{"compound": "AcPtSn", "space_group": "P-62m", "method": "r2SCAN meta-GGA", "E_f [eV per atom]": -1.1}
{"compound": "Hg3Ge2O5", "space_group": "C2", "method": "r2SCAN meta-GGA", "D_calc [g cm⁻³]": 7.67, "energy relative to competing phases [meV atom⁻¹]": 50, "cohesive energy [eV per atom]": 3.47}
{"compound": "CaPdSi", "space_group": "P213", "method": "r2SCAN meta-GGA", "average volume per atom [Å³ per atom]": 21}
{"compound": "ErMgTl", "space_group": "P-62m", "method": "r2SCAN meta-GGA", "average volume per atom [Å³ per atom]": 25}
{"compound": "Cs2NiBi2", "space_group": "Cmcm", "method": "HSE06 hybrid DFT", "calculated band gap [eV]": 0.9}
{"compound": "Cs2AuScI6", "space_group": "P4/mmm", "method": "an optimally tuned hybrid (PBE-based, with a spin-orbit correction)", "calculated direct–fundamental bandgap difference (optimally tuned hybrid functional) [eV]": 0.92}
{"compound": "BaAuGe", "space_group": "P63/mmc", "method": "r2SCAN+rVV10", "remark": "the magnetic order is undecided", "maximum atomic magnetic moment μ_max [μB]": 0.04, "saturation magnetic polarisation Js [T]": 0.02, "magnitude of the spin polarization at the Fermi level [%]": 16}
{"compound": "pyrite-type CuTe2", "method": "r2SCAN meta-GGA", "calculated band gap [eV]": 0.0, "expt.": "band gap 0 eV (a metal, no gap)"}
{"compound": "CsGeF3", "space_group": "R3m", "method": "r2SCAN+rVV10", "Fröhlich coupling constant for electrons": 6.33, "dimensionless Fröhlich parameter α (holes)": 7.22, "average energy of the polar LO modes [meV]": 25, "static dielectric constant ε0 in the Fröhlich polaron model": 8.4}
{"compound": "SrMgPd", "space_group": "P4/nmm", "system": "wavelength: 800, thickness: 10", "method": "PBEsol, from the optical spectrum", "plasma frequency of the Drude term [eV]": 3.85}
{"compound": "La2RuCuI", "space_group": "R3m", "method": "r2SCAN meta-GGA", "E_f [eV per atom]": -0.7}
{"compound": "GaAlSb2", "space_group": "R3m", "method": "r2SCAN meta-GGA", "magnetization M [μ_B/atom]": 0.0}
{"compound": "V2CoB", "space_group": "Cmcm", "method": "DFT (PBEsol)", "average volume per atom [Å³ per atom]": 10}
{"compound": "SrSmO(BO3)", "space_group": "P-6m2", "method": "r2SCAN meta-GGA", "remark": "4f moments left out", "magnetization M [μ_B/atom]": 0.0}
{"compound": "Li2TiO3", "space_group": "Imm2", "method": "r2SCAN meta-GGA", "D_calc [g cm⁻³]": 3.53, "energy relative to competing phases [meV atom⁻¹]": 17, "cohesive energy [eV per atom]": 5.58, "expt.": "Li2TiO3 (β, C2/c): density 3.413 g/cm³ (ceramic, biphasic sample, nominal 20 mol% Li2TiO3 in Li4SiO4, XRD Rietveld refinement)"}
{"compound": "TlC4N3", "space_group": "P-1", "method": "r2SCAN meta-GGA", "static εr": 7}
{"compound": "CaSn3", "space_group": "Pm-3m", "method": "PBEsol, at 300 K with vibrations", "PBEsol volume at room temperature including vibrational effects [Å³ per atom]": 26.31, "expt.": "volume 26.49 Å³/atom (diffraction)"}
{"compound": "Rb2Ba2O3", "space_group": "I213", "method": "r2SCAN meta-GGA", "magnetization M [μ_B/atom]": 0.0}
{"compound": "CaLuSe2", "space_group": "I41/amd", "method": "r2SCAN meta-GGA", "minimum plasma frequency over polarization directions [eV]": 4.00, "solar absorptance αs (flat surface) [%]": 51, "LSPR quality factor −ε′/ε″ (λ = 633 nm)": 0.04, "reflectance at 633 nm [%]": 18, "visible light transmittance of a 10 nm thick film [%]": 85}
{"compound": "SrAuH", "space_group": "P-6m2", "method": "r2SCAN meta-GGA", "E_f [eV per atom]": -0.5}
{"compound": "Al4SiTe4", "space_group": "I-4", "method": "DFT (PBE)", "maximum eigenvalue of the hole effective-mass tensor [m_0]": 0.63, "hole DOS mass [m_0]": 2.06, "splitting between the top two valence bands at the VBM [eV]": 0.00, "smallest separation ΔE_min to the next band for near-edge hole states [eV]": 0.00, "conduction-band complexity factor": 2.4}
{"compound": "Heusler Ru2NbGa", "space_group": "Fm-3m", "method": "r2SCAN, from the Fermi surface", "average plasma frequency [eV]": 1.22}
{"compound": "YbGaSn", "space_group": "P63/mmc", "method": "r2SCAN meta-GGA", "average volume per atom [Å³ per atom]": 25}
{"compound": "Pr6O7Se2", "space_group": "P31m", "method": "r2SCAN meta-GGA", "static εr": 13}